Computed values

Within HSE, TiAl3-type Pd3In in I4/mmm (+2.25% uniaxial strain along [110]) is found to have a theoretical band gap of 0.0 eV.
Within HSE06+D3(BJ), α-As2Te3 ([001] axis strained uniaxially by -3%) is found to have a theoretical band gap of 0.6 eV. Experiment gives unstrained As2Te3 (C2/m) a band gap of 0.43 eV.
Within mBJ, H4PbNCl3 in R3 is found to have a theoretical band gap of 3.8 eV.
CaYAuAg in F-43m was studied in GGA-PBEsol, where its theoretical band gap equals 0.0 eV.